DFT results

compound	space group	system	theory	remark	magnetic moment per atom [μB per atom]	lab value
CaMn<sub>2</sub>Si<sub>2</sub>N	I4/mmm	-	HSE06	not the ground state	1.0	-
vanadous chloride	C2/m	shear strain of +3% between the [010] and [001] directions	HSE06+D3(BJ)	-	0.0	-
FeIn<sub>2</sub>	Fmmm	-	r2SCAN	not the ground state	0.0	-
Mn<sub>2</sub>GeS<sub>4</sub>	I-42m	with the lattice vectors of Mn<sub>2</sub>GeSe<sub>4</sub>	PBEsol	-	0.0	-
Ta<sub>2</sub>CrRh<sub>9</sub>	P-3m1	-	r2SCAN	-	0.2	-
Mn3Pt	Pm-3m	-	optB86b-vdW	-	0.4	-
ordered MnIn<sub>0.5</sub>Ga<sub>0.5</sub>	P4/mmm	-	WC	-	1.2	-
Ni<sub>5</sub>Ge	P-1	-	HSE06	-	0.6	-
VPd<sub>2</sub>Zn	Fmmm	-	r2SCAN	-	0.0	-
CoCu<sub>2</sub>In	P4/mmm	with the lattice vectors of PdCu<sub>2</sub>In	r2SCAN	-	0.5	-
CsCoS2	Immm	-	AM05	-	0.2	-
FeWF<sub>6</sub>	Fm-3m	-	LDA	-	0.2	-
Li<sub>3</sub>RhO<sub>4</sub>	Cmmm	(010)-plane biaxial strain: +2%, cell clamped out of plane	TASK	-	0.0	-
PdNi<sub>2</sub>Ga	P4/mmm	-	HSE06	doubtful: it relaxed to a cell whose proportions differ from the given one's by over 8%	0.3	-
Ni<sub>2</sub>AlSi	Fm-3m	with the lattice vectors of Ru<sub>2</sub>AlSi	r2SCAN	-	0.0	-
CaMnF<sub>6</sub>	R-3m	-	LDA+U	-	0.4	-
MnNi5P	P4/mmm	-	PBEsol+SOC	-	0.6	-
Mn<sub>3</sub>HgTe<sub>4</sub>	P1	ε_[010] = +3%, uniaxial	r2SCAN	-	0.0	-
spinel MgV2O4	Fd-3m	+3% biaxial strain in the (001) plane	PBEsol+SOC	not the ground state	0.6	-
CrMn<sub>2</sub>Ga	Fm-3m	-1.2% (001) biaxial strain	SOGGA	doubtful	0.3	-
TiO<sub>3</sub>	R-3m	-	r2SCAN	doubtful	0.5	-
BiFeB<sub>2</sub>O<sub>6</sub>	R-3	with the lattice vectors of YFeB<sub>2</sub>O<sub>6</sub>	HSE06	-	0.5	-
NiPt	R-3m	+0.75% biaxial strain in the (10-10) plane	LDA	-	0.5	unstrained Ni0.5Pt0.5 (alloy, Fm-3m): saturation moment per atom 0.22 μB (average moment per atom)
CrHfAs<sub>2</sub>	P-3m1	(0001)-plane biaxial strain: +2%, cell clamped out of plane	SCAN	-	0.0	-
FeN4	P-1	-	mBEEF	-	0.0	-
MgCeSn	I4/mmm	+2% (100) biaxial strain	LDA+SOC	-	0.3	-
LaCoCd5	P4/mmm	on the lattice of LaCoIn5	PBEsol+SOC	-	0.2	-
V<sub>3</sub>GaO<sub>8</sub>	Cm	ε_[010] = -3.6%, uniaxial	r2SCAN+D3(BJ)	-	0.2	-
ErSF	P4/nmm	-	HSE12s	not the ground state	1.0	-
Pd<sub>2</sub>NiGa	P4/mmm	-	r2SCAN	-	0.2	-
MgMnPt<sub>2</sub>	Pmmm	-	OFR2	-	0.0	-
L10 NiPd	-	-	LDA (VWN)	-	0.5	-